We ran r2SCAN+D3(BJ)-ATM on InCu2 in Cmcm (+0.5% biaxial strain in the (001) plane) and found that its N(E) within ~0.2 eV of EF is 0.267 states/eV per atom, its strain-induced change in total energy is 0.246 meV atom⁻¹ and its ⟨σ∥⟩ (tension positive) is 0.482 GPa.
We ran r2SCAN+D3(BJ) on TiPt2Se4Te2 in P-3m1 (+1% uniaxial strain along [11-20]) (remark: without LO-TO splitting) and found that its highest Γ-point phonon frequency is 275 1/cm.
We ran PBEsol on ThCs2Br2I4 in C2/m and found that its formation energy per atom is -1.74 eV per atom.
We ran r2SCAN+SOC on ScSbSe in P4/nmm and found that its calculated band gap is 0.00 eV.
We ran HSE06 on VWAl in Cmcm (remark: without LO-TO splitting) and found that its highest Γ-point phonon frequency is 408 1/cm.
When B3N2As in P3m1 (at 6 GPa) is calculated with r2SCAN, the N(E) within ~0.2 eV of EF is 0.075 states/eV per atom, the unscreened plasma energy averaged over polarisation directions is 3.244 eV, the bare in-plane plasma frequency ωp,ab is 3.542 eV, the Drude plasma energy ħω_p along the c axis is 2.547 eV, the bulk resistivity × MFP, directional mean is 31.48 10⁻¹⁶ Ω m² and the basal-plane ρλ is 27.20 10⁻¹⁶ Ω m².
When Sr2OPo in P4/nmm (+3% shear strain between [001] and [110]) is calculated with HSE06, the calculated band gap is 2.61 eV.
We ran LAK on Al3AgLi2Te6 in P31m and found that its formation energy per atom is -0.47 eV per atom.
When ZnCu2I4 in P-42m is calculated with GFN1-xTB (tight binding), the calculated Eg^dir is 2.521 eV. Experimentally, ZnCu2I4 (I-42m) has a band gap of 3.1 eV (film, optical absorption).
When Al3Ni5 in Cmmm (+3% biaxial strain in the (010) plane, other dimensions held) is calculated with r2SCAN, the N(E) within ~0.2 eV of EF is 0.484 states/eV per atom, the strain-induced change in total energy is 24.46 meV atom⁻¹ and the ⟨σ∥⟩ (tension positive) is 10.66 GPa.
When Cd2HgZnSe4 in P3m1 (on the lattice of Cd2HgZnS4) is calculated with DD-RSH-CAM, the calculated band gap is 1.76 eV.
When WZn2MgO6 in R3 is calculated with PBEsol, the lowest optical-branch frequency at the BZ center (negative for an imaginary mode) is 65.40 1/cm.